Sr2MgMoO6 (I4/m)
functional: DFT-PBE
mean electronic relative permittivity: 4.781
long-wavelength refractive index (mean over directions): 2.187
birefringence (extraordinary less ordinary index): 0.011

Ge1 Mg2 O8 Sn2 (C2/m)
functional: MACE-MPA-0 (machine-learned potential)
formation energy: -2.1 eV per atom

Ga1 Sb1
functional: vdW-DF-cx
bulk modulus: 50 GPa
experiment: bulk modulus 56.5 GPa

ZnSb2 (Pa-3)
functional: rSCAN
computed band gap: 0.0 eV

Janus SnSSe, -0.75% biaxial strain in the (0001) plane
functional: PBE+D3(BJ)
lowest optical phonon at the zone centre (negative if imaginary): 142.7 cm⁻¹

Hf1 N2 Zr1 (P-6m2), +1% uniaxial strain along [1-100], other dimensions held
functional: WC
remark: doubtful
mean Fermi velocity: 4.653 10⁵ m/s

Os1 Ta2 W1 (Fm-3m)
functional: DFT-PBEsol
volume: 16 Å³ per atom

Cd4 S2 Se1 Te1 (Cm), +3% uniaxial strain along [010]
functional: DFT-PBEsol
longest distance from Cd to its first shell of neighbours: 2.775 Å
mean transverse strain: -1.127 %

LuYAl2O6 (P-3m1)
functional: TPSS
mean electron effective mass: 0.38 electron masses

Al1 In1 O3 (R32), +2% biaxial strain in the (10-10) plane, other dimensions held
functional: DFT-PBEsol
computed band gap: 2.2 eV

Cr1 Mo2 O12 Te1 (I4mm)
functional: PET-OMAD-S (machine-learned potential)
lowest optical phonon at the zone centre (negative if imaginary): -328.7 cm⁻¹

Mo3 Se2 Te6 W1 (P3m1)
functional: rev-vdW-DF2
formation energy: -0.3 eV per atom

Pb1 Te2 Zn1 (I4/mcm), at 2 GPa
functional: HSE03
computed smallest direct gap: 0.296 eV

C1 Ga1 Ru3 (Pm-3m)
functional: PET-OMat-S (machine-learned potential)
bulk modulus: 241 GPa

Au5 Bi1 (R32)
functional: DFT-PBE
remark: doubtful
lattice constant c: 13.89 Å

CaNiMn3O8 (R-3m)
functional: PBE+U
largest spin moment on one atom: 3.190 μB

A-type Y2O3 (P-3m1)
functional: LAK
computed smallest direct gap: 5.169 eV
experiment: Y2O3 (Ia-3): band gap 5.6 eV (approximate)

Al2 As2 Ga1 Sb1 (I-4m2)
functional: r²SCAN+D3(BJ)
formation energy: -0.4 eV per atom

Hf2 In1 Li1 O6 (R3)
functional: WC
volume: 12 Å³ per atom

PtPdS4, sheet, -3% biaxial strain in its plane
functional: DFT-PBE
remark: doubtful
mean electron effective mass: 0.50 electron masses

Te1 Zn1
functional: GW (G₀W₀@PBE)
computed band gap: 2.3 eV
experiment: band gap 2.26 eV (cubic, 300 K)

In1 N6 Sc5 (P2/m)
functional: DFT (r2SCAN)
lowest optical phonon at the zone centre (negative if imaginary): 128.6 cm⁻¹

Nb2 O5 (Pmm2)
functional: SevenNet-0 (machine-learned potential)
volume: 13 Å³ per atom
experiment: Nb2 O5 (C2/c): volume 11.91 Å³/atom (diffraction)

Co2 Ni1 Pt1 (Pmmm)
functional: PET-OMat-S (machine-learned potential)
remark: without LO-TO splitting
highest zone-center phonon frequency: 238 cm⁻¹